Simulation summary

In experiments on Bi2Te3 (R-3m), the highest zone-centre phonon is 137.6 cm⁻¹ (4 K, Raman scattering). At the DFT-r2SCAN level, rhombohedral dibismuth tritelluride [R-3m] (remark: without LO-TO splitting) shows a highest Γ-point phonon frequency of 144 cm^-1. Experimentally, NbF5 (C2/m) has a formation enthalpy of -3.133 eV per atom (at 298 K, by fluorine combustion calorimetry). At the BEEF-vdW, with its ensemble's spread level, niobium(V) fluoride [C2/m] shows a heat of formation of -3.2 eV/atom. At the LC-ωPBE level, BaV2O6·H2O [P212121] (based on the r2SCAN crystal structure) shows a theoretical Eg of 10.3 eV. In the lab, Ag8Se6Sn (Pmn21) shows a formation enthalpy of -320.4 kJ/mol (298 K, EMF). According to vdW-DF2, orthorhombic Ag8Se6Sn (remark: it relaxed far from the starting structure) has a heat of formation of -0.2 eV/atom. According to revPBE+D3, InKO6Te2 [Pnma] has a heat of formation of -1.3 eV/atom. At the vdW-DF-cx level, olivine-type cadmium orthogermanate shows a heat of formation of -1.4 eV/atom. Measurements on MoPt (Pmma) find a = 4.475, b = 2.729, c = 4.914 Å (on the paper's own axes). At the HSEsol level, MoPt [Pmma] shows a length of lattice vector a of 4.421 Å, a cell parameter along the b axis of 2.693 Å and a lattice parameter c of 4.911 Å. As measured, MgSiO3 (R-3) has a shear modulus of 132 GPa (akimotoite), a Poisson's ratio of 0.24 (akimotoite), a C11 of 472 GPa (ilmenite, single crystal), a C12 of 168 GPa (ilmenite structure, 298 K) and a C13 of 70 GPa (ilmenite structure, 298 K). As measured, MgSiO3 (phase not stated) has a Young's modulus of 90 GPa (ceramic). According to MS2, akimotoite (magnesium metasilicate) has a shear modulus (isotropic average) of 134 GPa, an aggregate Young's modulus of 331 GPa, an effective isotropic Poisson ratio of 0.238, an elastic constant C11 of 462 GPa, an elastic constant C12 of 149 GPa and an elastic constant C13 of 81.6 GPa. According to DFT-PBE, In4(P2S6)3 [P21/c] has a theoretical Eg of 1.4 eV. In experiments on Na2B4O7 (P-1), the formation enthalpy is -3291 kJ/mol (triclinic, 298 K). At the SCAN level, α-Na2B4O7 [P-1] shows a heat of formation of -2.6 eV/atom. Measurements on CaCl2 (Pnnm) find a formation enthalpy of -795.4 kJ/mol (298 K). At the SCAN level, hydrophilite (calcium dichloride) shows a heat of formation of -2.8 eV/atom. According to r2SCANh, Reuss's bound, as under hydrostatic pressure, Cs2O12TeW3 [P63] has a bulk modulus B of 46 GPa. In the lab, CaPtO3 (Cmcm) shows a volume of 11.40 Å³/atom (diffraction). According to vdW-DF-cx, CaPtO3 [Cmcm] has a V/N of 11 Å³/atom. At the HSEsol level, O3-LiO2V shows a theoretical Eg of 2.1 eV. Measurements on Mg2Sn (Fm-3m) find a formation enthalpy of -80.6 kJ/mol. According to r2SCAN0, antifluorite dimagnesium stannide [Fm-3m] has a heat of formation of -0.3 eV/atom. At the G0W0@PBE level, B12H10O24Zn [P21/c] (r2SCAN+rVV10 optimized structure) shows a theoretical minimum direct energy gap of 9.25 eV. Experiment gives Au2Ti (I4/mmm) a volume of 16.74 Å³/atom (diffraction). According to BLYP, Au2Ti [I4/mmm] has a V/N of 18 Å³/atom. Experimentally, Cl5Hg7InS6 (P-1) has a volume of 25.02 Å³/atom (293 K, diffraction). According to vdW-DF-cx, Cl5Hg7InS6 [P-1] has a V/N of 25 Å³/atom. At the vdW-DF-cx level, indium(II) telluride [Fm-3m] (remark: the same as its TO mode, since it is a metal in this method) shows a longitudinal-optical (LO) phonon frequency at the Brillouin zone center of 91.5 cm^-1. Experimentally, Al3Pt2 (P-3m1) has a formation enthalpy of -475 kJ/mol (quoted from the de Boer and Pretorius compilations). At the PET-OMat (a learned potential that was trained on PBE), at its own relaxed structure and not DFT's level, Al3Pt2 [P-3m1] shows a heat of formation of -1.0 eV/atom. At the revPBE level, indium orthoniobate [P2/c] shows a heat of formation of -2.1 eV/atom. According to rev-vdW-DF2, monoclinic zinc tungsten oxide has an elastic constant C33 of 278 GPa, an elastic constant C44 of 65.4 GPa and an elastic constant C66 of 25.4 GPa. At the BLYP level, B3Cd4O10Y [Cm] shows a theoretical Eg of 1.9 eV. In the lab, Bi12GeO20 (I23) shows an optical gap of 3.0 eV (absorption edge, approximate). According to DFT-HSE06, Bi12GeO20 [I23] has a theoretical Eg of 3.7 eV.